Calculations on Nb5Ba6S17 (P1) with HSE06 yield a computed min. direct gap of 0.63 eV.
With HSE06, we obtain for Tl3SeI (P63/mmc) a computed min. direct gap of 1.51 eV, a computed band gap including spin-orbit coupling of 1.28 eV and a computed smallest direct gap including spin–orbit coupling (SOC) of 1.28 eV.
With HSE06, we obtain for PbKBrF2 (Cmcm) a computed min. direct gap of 5.34 eV, a computed band gap including spin-orbit coupling of 4.70 eV and a computed smallest direct gap including spin–orbit coupling (SOC) of 4.82 eV.
Calculations on HgK4As2 (R-3m) with GW (G0W0@r2SCAN) yield a computed min. direct gap of 1.93 eV, a Z_VBM of 0.73, a renormalisation factor Z at the conduction-band minimum of 0.79, a computed band gap including spin-orbit coupling of 1.85 eV and a computed smallest direct gap including spin–orbit coupling (SOC) of 1.85 eV.
With HSE06, we obtain for SnRh2Tl2O6 (C2/m) a computed min. direct gap of 2.09 eV, a computed band gap including spin-orbit coupling of 1.81 eV and a computed smallest direct gap including spin–orbit coupling (SOC) of 1.97 eV.
With HSE06, we obtain for KCN7 (P21/c) a computed min. direct gap of 4.64 eV and a computed band gap including spin-orbit coupling of 4.62 eV.
Calculations on anti-K2NiF4-type Bi2Ba4O with HSE06 yield a computed min. direct gap of 1.06 eV, a computed band gap including spin-orbit coupling of 0.48 eV and a computed smallest direct gap including spin–orbit coupling (SOC) of 0.48 eV.
Calculations on alpha-AlKH4 with HSE06 yield a computed min. direct gap of 6.22 eV and a computed band gap including spin-orbit coupling of 6.22 eV.
Calculations on Nb2Cu3O8 (P-1) with HSE06 yield a computed min. direct gap of 3.62 eV. Measurements on Nb2Cu3O8 (P-1) find a band gap of 2.5 eV (film, 145 nm, 295 K, UV-vis absorption edge).
With r2SCAN+rVV10, we obtain for MgKCsCl4 (P21/m) a computed min. direct gap of 5.71 eV.
With HSE06, we obtain for CsMnSbS3 (Cmcm) a computed min. direct gap of 0.95 eV and a computed band gap including spin-orbit coupling of 0.86 eV.
Calculations on In2CaS4 (Cccm) with HSE06 yield a computed min. direct gap of 3.22 eV and a computed band gap including spin-orbit coupling of 3.11 eV. Measurements on In2CaS4 (Fd-3m) find a band gap of 1.98 eV and an optical gap of 2.03 eV (powder, direct, hydrothermal microspheres, UV-Vis DRS Tauc plot).
Calculations on BeK3H5 (I4/mcm) with HSE06 yield a computed min. direct gap of 5.02 eV and a computed band gap including spin-orbit coupling of 5.01 eV.
Calculations on K2PO4 (P21/c) with HSE06 yield a computed min. direct gap of 5.94 eV and a computed band gap including spin-orbit coupling of 5.86 eV.
With HSE06, we obtain for NpScSrO6 (P-31c) a computed min. direct gap of 3.14 eV, a computed band gap including spin-orbit coupling of 2.81 eV and a computed smallest direct gap including spin–orbit coupling (SOC) of 2.81 eV.
With r2SCAN, we obtain for Ca2BiInO6 (R-3) a computed min. direct gap of 1.80 eV and a computed band gap including spin-orbit coupling of 1.74 eV.
With HSE06, we obtain for RhS2H (R3m) a computed min. direct gap of 2.43 eV and a computed band gap including spin-orbit coupling of 2.21 eV.
With r2SCAN+rVV10, we obtain for Bi2Ba3Se6 (C2/m) a computed min. direct gap of 0.99 eV and a computed band gap including spin-orbit coupling of 0.62 eV.
With HSE06, we obtain for C7H12Cl3NO4S (P-1) a computed min. direct gap of 3.96 eV and a computed band gap including spin-orbit coupling of 3.94 eV.
Calculations on FeOF (P21/c) with r2SCAN+U yield a computed min. direct gap of 2.70 eV.
Calculations on AsO2 (P21/m) with r2SCAN+rVV10 yield a computed min. direct gap of 4.18 eV.
Calculations on C5H9Al3FN2O12P3 (P-1) with HSE06 yield a computed min. direct gap of 5.86 eV and a computed band gap including spin-orbit coupling of 5.85 eV.
With r2SCAN, we obtain for AlTlCs2F6 (Fm-3m) a computed min. direct gap of 6.32 eV and a computed band gap including spin-orbit coupling of 5.36 eV.
With HSE06, we obtain for CeLiOS (P4/nmm) a computed min. direct gap of 2.90 eV.